Simulation summary

Calculations on tetragonal Cr₃MnSn₂ (space group P4mm, tetragonal) with vdW-DF2 yield a heat of formation of 0.51 eV per atom.
Measurements on MgF2 (rutile, P42/mnm) at ambient pressure find a highest zone-centre phonon of 511.2 cm⁻¹ (single crystal, 300 K, Raman spectroscopy). Calculations on pyrite-type MgF₂ (at 2 GPa) with r²SCAN (remark: without LO-TO splitting) yield a highest phonon wavenumber at q = 0 (without LO–TO splitting) of 486 1/cm.
Calculations on orthorhombic TaWCo₄ (space group Cmmm, orthorhombic) with PET-OMat-S (machine-learned potential) (remark: doubtful: the cells may differ in a second way, such as a distortion that only some of them made, so their differences needn't come from the stated change; without LO-TO splitting) yield a highest phonon wavenumber at q = 0 (without LO–TO splitting) of 224 1/cm.
Calculations on rhombohedral Sc₂SiTe (space group R3m, rhombohedral) with GGA-PBEsol yield a volume of 22.4 Å3/atom.
Calculations on monoclinic Cu₂HgIn₂S₅ (space group Cm, monoclinic) with PBEsol+D3 yield a heat of formation of -0.61 eV per atom.
With DFT-LDA, we obtain for hexagonal LaHgSi (space group P6₃/mmc, hexagonal) a volume of 23.5 Å3/atom.
Calculations on tetragonal ZrTiSi (space group P4/nmm, tetragonal) with r²SCAN yield an intrinsic resistivity at 300 K of 39.2 μΩ·cm.
With r2SCAN+SOC, we obtain for LaYTl2Te2S2 (space group P2/m) a volume of 32.9 Å3/atom.
Calculations on orthorhombic PtPd₃ (space group Cmmm, orthorhombic) with LDA (VWN) yield a calculated band-gap energy of 0.00 eV.
Calculations on Y2O2Se (space group P-3m1) (+3.6% biaxial strain in the (0001) plane, other dimensions held) with EV93 yield a calculated direct band gap of 3.136 eV.
Calculations on CuAg4In3 (space group P-6m2) (on the lattice of AuAg4In3) with HSE (remark: doubtful) yield a density of states within about 0.2 eV of the Fermi energy of 0.310 states/eV per atom.
Calculations on cubic Sr₄In₆O₁₂Te (space group I4̄3m, cubic) with LC-ωPBE yield a Poisson's ratio from the Hill-averaged bulk and shear moduli of 0.406, an isotropic aggregate V_P of 4.490 km s⁻¹, a transverse elastic wave velocity in the polycrystal of 1.786 km s⁻¹ and a θ_D^el of 211.6 K.
Calculations on tetragonal Sc₄HfTiIn₆ (space group I4/mmm, tetragonal) with LDA (VWN) yield a net magnetic moment μ of 0.00 μB per atom.
With HISS, we obtain for tetragonal Pt₃Cu (space group P4/mmm, tetragonal) a density of states within about 0.4 eV of the Fermi energy of 0.788 states/eV per atom.
Calculations on monoclinic Sc₃Rb₂CuO₆ (space group C2/m, monoclinic) with SevenNet-l3i5 (machine-learned potential) yield a θ_D^el of 360.1 K.
Calculations on trigonal Au₂Al₃ (space group P3̄m1, trigonal) with DFT-LDA yield a heat of formation of -0.41 eV per atom.